Computed values

As measured, TlFeS2 (C2/m) has an ordered moment of 1.85 μB (for Fe, moment perpendicular to chain). At the r2SCAN level, TlFeS2 in Cc shows a largest local moment of 3.35 Bohr magnetons, a magnetisation μ0M of 0.00 T and an energy of the lowest non-ferromagnetic order relative to the ferromagnetic state of -551.4 meV per magnetic atom.

At the r2SCAN level, K3Mn2NiP3 in P4/nmm shows a largest local moment of 3.85 Bohr magnetons, a magnetisation μ0M of 0.00 T, an abs(P(EF)) of 0.0 % and an energy of the lowest non-ferromagnetic order relative to the ferromagnetic state of -497 meV per magnetic atom.

At the r2SCAN level, ordered Mg1.25Hg0.75F3 in P-31m shows an E_form of -3.09 eV/atom.

According to r2SCAN, MgB2O4 in Pc has a cell volume per atom of 8.3 Å³ per atom.

According to PBE, NiMnTeO6 in P312 has a crystallographic density Dx of 5.78 g/cc, an E_hull (compound itself excluded from the hull) of 28 meV/atom and a cohesive energy (E_coh) of 4.41 eV/atom.

According to r2SCAN+rVV10, CsHg2I5 in P321 has a crystallographic density Dx of 5.68 g/cc, an E_hull (compound itself excluded from the hull) of 17 meV/atom and a cohesive energy (E_coh) of 1.89 eV/atom.

At the r2SCANh level, CaSiAs2 in I-42d shows a calculated E_gap of 1.73 eV.

According to r2SCAN, Na4Si5N8 in Pba2 has a calculated smallest direct gap of 4.07 eV.

According to r2SCAN+U, NiTcO3 in R32 has a calculated E_gap of 1.71 eV.

At the r2SCAN+rVV10 level, CsTlCl3 in R-3 shows a crystallographic density Dx of 4.40 g/cc and a cohesive energy (E_coh) of 3.03 eV/atom.

At the r2SCAN level, La4Ni3O9 in Immm shows an E_form of -2.69 eV/atom.

At the HSE06 level, Ba3AsN in P63/m shows an E_form of -0.87 eV/atom.

According to r2SCAN, TiVO2 in R-3m has a largest local moment of 1.99 Bohr magnetons, a magnetisation μ0M of 0.29 T and an abs(P(EF)) of 100 %.

According to r2SCAN+rVV10, Li2BaGe in Pmmn has a magnetization M of 0.00 μB/atom.

In the lab, ZrO2 (P21/c) shows a volume of 11.72 Å³/atom (diffraction). According to HSE06, ZrO2 in P-43m has a cell volume per atom of 11.0 Å³ per atom.

According to PBE, Rh2VGe in I4/mmm has an E_form of -0.48 eV/atom.